r²SCAN run on HfZrRu₂P₂ (P4̄m2) finished: crystallographic density Dx = 8.422 g/cm3, average nearest-neighbor distance = 2.574 Å, a = 4.206 Å, c = 5.950 Å, average of the 4 shortest interatomic distances from the P site = 2.576 Å
r²SCAN run on ZrNbSn2Sb2 (P4mm) finished: E_f = -0.35 eV atom⁻¹
PET-MAD-S 1.6+D3(BJ) (machine-learned potential) run on CdHgZn₂Te₄ (R3m) finished: orientation-averaged phonon thermal conductivity at 300 K = 2.044 W m-1 K-1, κph(300 K) perpendicular to the c axis = 2.560 W m-1 K-1, κph ∥ c at 300 K = 1.012 W m-1 K-1, κl,avg (300 K, no isotope scattering) = 2.080 W m-1 K-1
QSGW run on CoSnF₆ (R3̄) finished: calculated VBM–CBM gap = 7.39 eV
r²SCAN run on MoFe₂Al (Fm3̄m) (remark: not the ground state; doubtful) finished: density of states within about 0.2 eV of the Fermi energy = 1.005 states/eV per atom, Fermi velocity averaged over the Fermi surface = 2.471 10⁵ m/s, degree of spin polarisation around EF = -56.68 %, maximum local spin moment = 2.165 Bohr magnetons
SevenNet-l3i5 (machine-learned potential) run on Mg₃ZnSn₂O₈ (R3̄m) finished: shear modulus (VRH average) = 56.19 GPa, modulus of elasticity (Hill average) = 148.3 GPa, C11 = 227.7 GPa, C12 = 98.93 GPa, C13 = 84.36 GPa, C33 = 245.4 GPa
HSEsol run on NiPtSb₂ (P3̄m1) finished: lowest optical phonon frequency at Γ (imaginary shown as negative) = 89.82 1/cm
r2SCAN+SOC run on Ba₂ZnSi (R3m) finished: density of states within about 0.2 eV of the Fermi energy = 0.633 states/eV per atom, Fermi velocity averaged over the Fermi surface = 2.497 10⁵ m/s
r²SCAN run on BaP (P6̄2m) finished: crystallographic density Dx = 4.163 g/cm3, average nearest-neighbor distance = 2.757 Å, a = 8.514 Å, c = 6.416 Å, average of the 6 shortest interatomic distances from the Ba site = 3.302 Å
revPBE0+SOC run on CuAgHgSnSe₄ (I4̄) finished: calculated Eg (direct) = 0.777 eV
r2SCAN+rVV10 run on WCo2Cu (I4/mmm) finished: density of states within about 0.2 eV of the Fermi energy = 0.514 states/eV per atom, Fermi velocity averaged over the Fermi surface = 4.186 10⁵ m/s
MACE-MPA-0 (machine-learned potential) run on Sc₂NiPd (P4/mmm) finished: shear modulus (VRH average) = 40.11 GPa, modulus of elasticity (Hill average) = 106.7 GPa, C11 = 158.5 GPa, C12 = 76.05 GPa, C13 = 78.66 GPa, C33 = 155.2 GPa
OFR2 run on Hf₆PtAl₂ (P6̄2m) finished: volume per atom = 19.7 Å³ per atom
HSE06 run on KCuH₂ (I4̄2d) finished: volume per atom = 13.7 Å³ per atom
r²SCAN run on Ba₃FeBi₂O₉ (P3̄m1), P = 6 GPa finished: net magnetization = 0.30 μB per atom
r²SCAN run on Si (C2/m), P = 2 GPa finished: volume per atom = 20.5 Å³ per atom [observed: Si (Fd-3m) at ambient pressure: volume = 20.02 Å³/atom (diffraction)]
SevenNet-l3i5 (machine-learned potential) run on Ca3Cd2Se4Te (Cm) finished: shear modulus (VRH average) = 17.75 GPa, modulus of elasticity (Hill average) = 46.23 GPa, maximum zone-centre phonon frequency ω_max of the modelled cell = 183.4 1/cm, Poisson's ratio (Voigt–Reuss–Hill average) = 0.303, vL (polycrystal) = 3.585 km/s, vt (polycrystal) = 1.907 km/s
PBEsol run on Pt₃Pd₅ (R3̄m) finished: C33 = 352.4 GPa, C44 = 55.73 GPa, Poisson's ratio (Voigt–Reuss–Hill average) = 0.371, vL (polycrystal) = 4.553 km/s, vt (polycrystal) = 2.064 km/s, Debye temperature from elastic wave velocities = 282.9 K
mBEEF run on In₄NSbPAs (Cm) finished: volume per atom = 25.4 Å³ per atom
PET-OMAD-S (machine-learned potential) run on D022 VNi₃ finished: volume per atom = 10.8 Å³ per atom [observed: volume = 11.31 Å³/atom (diffraction)]
LDA run on InAlMo₂O₈ (P3̄m1), +0.5% (0001) biaxial strain finished: calculated VBM–CBM gap = 3.30 eV
BEEF-vdW run on TiGeSi (Imm2) finished: volume per atom = 15.2 Å³ per atom
PBEsol run on Pt₃Au₂Cu (P3̄m1), -1% axial strain in the [11̄00] direction finished: volume per atom = 15.1 Å³ per atom
rev-vdW-DF2 run on Ba₂SrIn (P4/mmm) finished: bulk modulus K = 14 GPa